DFT results

Compound, Symmetry, System, Theory, Remark, Result, experimental value
Sc4Ir2InAl, Pmmm, -, PW91, -, formation energy per atom -0.76 eV/atom, -
β-bismuth(I) iodide, C2/m, (100) plane strained biaxially by +1.2%, PBE+D3(BJ), -, V/N 40.0 Å³/atom, unstrained BiI (C2/m): volume = 39.78 Å³/atom (diffraction)
CoTi₂TaSi₄, Pmmm, -, DFT (PBEsol), -, formation energy per atom -0.44 eV/atom, -
InGaN2, P-6m2, on the lattice of InAlN2, DFT-LDA, -, calculated bandgap 0.00 eV, "In0.5Ga0.5N (alloy, wurtzite, P63mc): band gap = 1.75 eV (film, 295 K, optical absorption)"
Sn₂HfPb₃O₉, Cmmm, -, MACE-MPA-0 (machine-learned potential), -, V/N 14.1 Å³/atom, -
Ga₄Tl₄S₃Se₅, P3m1, (0001) plane strained biaxially by +1%, PET-MAD-S 1.6+D3(BJ) (machine-learned potential), -, V/N 26.7 Å³/atom, -
Al₂CuIr, P4/mmm, -, MS2, -, density of states N(E) averaged over approximately E_F ± 0.2 eV 0.272 states/eV per atom; mean magnitude of the group velocity on the Fermi surface 7.157 10⁵ m/s, -
ZrGe₂N₄, R3m, -, WC, doubtful, hole eff. mass (directional harmonic avg.) 1.223 m_e, -
TiMgS₃, P1, sheared by +2.25% between the [100] and [010] axes, r2SCAN meta-GGA, -, total energy per atom referenced to zero strain 0.944 meV atom⁻¹; σ_shear 0.672 GPa, -
CdMgGa4O8, F-43m, -, DFT-LDA, -, m_e* 0.24 m_e, -
Cd2STe, Cm, +2% biaxial strain in the (010) plane, r2SCAN meta-GGA, -, V/N 30.7 Å³/atom, -
scandium orthotantalate (ScTaO₄), Pnc2, under uniaxial strain of -0.8% in the [001] direction, DFT (PBEsol), -, lattice parameter along the a axis 5.126 Å; lattice constant b 4.792 Å; lattice parameter c 5.620 Å; mass density 6.974 g/cc; nearest-neighbor distance averaged over all atoms 1.949 Å; shortest bond length from O to its first coordination sphere 1.915 Å, -
AlGa₂InO₆, Cm, (001) plane strained biaxially by +1.6%, DFT (PBEsol), doubtful, hole eff. mass (directional harmonic avg.) 1.758 m_e, -
KSbO2S, P4mm, +6.75% shear strain between [001] and [110], DFT (PBE), -, nearest-neighbor distance averaged over all atoms 2.234 Å; shortest bond length from K to its first coordination sphere 2.739 Å; maximum first-shell K–neighbour separation r_max 2.845 Å, -
Sc₃LuLa₄O₁₂, P1̄, sheared by +1.5% between the [010] and [100] axes, PBE0, -, calculated E_g^dir 6.619 eV, -
PbZn₃Te₄, P6₃mc, -, HSE06@PBE, -, calculated bandgap 0.81 eV, -
pyrochlore Lu2Ge2O7, Fd-3m, -, DFT (PBEsol), -, calculated E_g^dir 3.635 eV, -
As2Te3, -, "sheet, +0.8% biaxial strain in its plane", PBE0@PBE, -, valence band maximum below the vacuum level 5.30 eV, -
TaVC2, R-3m, -, DFT (PBEsol), doubtful: it includes the strain energy of another functional's geometry, formation energy per atom -0.55 eV/atom, -
NbTaHf₂C₄, C2/m, (001) plane strained biaxially by +1.5%, r2SCAN meta-GGA, -, V/N 12.0 Å³/atom, -
tetragonal perovskite monostrontium ruthenate, I4/mcm, under uniaxial strain of +3% in the [110] direction, PW91, -, total magnetic moment per atom 0.38 μB/atom, "unstrained SrRuO3 (perovskite): saturation moment per atom = 0.32 μB (approximate, ground state)"
tungsten(IV) telluride (WTe₂), -, "free-standing 2D crystal, -1% in-plane biaxial strain", Stillinger-Weber (force field), without LO-TO splitting, highest optical phonon frequency at Γ 264 1/cm, -
ordered Sn₀.₂Si₀.₈, R3m, (0001) plane strained biaxially by +1.5%, r2SCAN meta-GGA, -, V/N 23.4 Å³/atom, -
Ti₂ZrBa₃O₉, Amm2, (100) plane strained biaxially by +2%, WC, -, hole eff. mass (directional harmonic avg.) 1.429 m_e, -